DFT results

compound & symmetry & case & theory & average volume per atom [Å³/atom] & experimental value \\
\hline
CsRbSnBr$_{6}$ (cesium rubidium tin bromide) & F$\bar{4}$3m & - & optB88-vdW & 34.6 & - \\
ScCu$_{2}$InO$_{4}$ (scandium copper indium oxide) & C2/m & under uniaxial strain of +1.5% in the [001] direction & DFT-r2SCAN & 13.4 & - \\
intermetallic Mn$_{3}$Sn & P6$_{3}$/mmc & spin-paired calculation & DFT-PBE & 13.4 & - \\
Hf$_{4}$ZrS$_{2}$Se$_{8}$ & P$\bar{3}$m1 & external pressure of 4.5 GPa & PBE+D3(BJ) & 21.6 & - \\
CsMgF3 & Pm-3m & -1.5% uniaxial strain along [111] & DFT-PBE & 15.3 & - \\
AlAsO4 & P3121 & -0.8% uniaxial strain along [0001] & DFT-PBE & 14.5 & unstrained AlAsO4 (P3121): volume = 13.66 Å³/atom (diffraction) \\
Cs6OCl4 & R-3c & +1% biaxial strain in the (0001) plane & DFT-PBE & 41.6 & unstrained Cs6OCl4 (R-3c): volume = 38.18 Å³/atom (diffraction) \\
intermetallic PtAu & Pm$\bar{3}$m & - & EAM (force field) & 16.3 & - \\
Na$_{3}$Cl$_{2}$Br & I4/mmm & +1% (110) biaxial strain & DFT-PBE & 24.9 & - \\
NbW2CN2 & P3m1 & at 8 GPa & DFT-PBEsol & 12.0 & - \\
CdAl$_{2}$SnO$_{6}$ (cadmium aluminum tin oxide) & P$\bar{6}$m2 & external pressure of 9 GPa & MACE-MPA-0 (machine-learned potential) & 11.9 & - \\
Mo$_{4}$Cr$_{4}$CN$_{7}$ & P3m1 & +2.4% (0001) biaxial strain & PET-MAD-S 1.6 (machine-learned potential) & 9.5 & - \\
V$_{2}$PtNiSi$_{4}$ (vanadium platinum nickel silicide) & Pm & - & DFT-PBE & 13.9 & - \\
fluorite-type lead(II) fluoride & - & - & DFT-PBE & 17.9 & volume = 17.38 Å³/atom (diffraction) \\
Ta$_{2}$CS & R$\bar{3}$m & - & PET-OMAD-S (machine-learned potential) & 13.4 & - \\
MnCoSi & F-43m & - & MACE-MPA-0 (machine-learned potential) & 13.5 & MnCoSi (Pnma): volume = 12.27 Å³/atom (diffraction) \\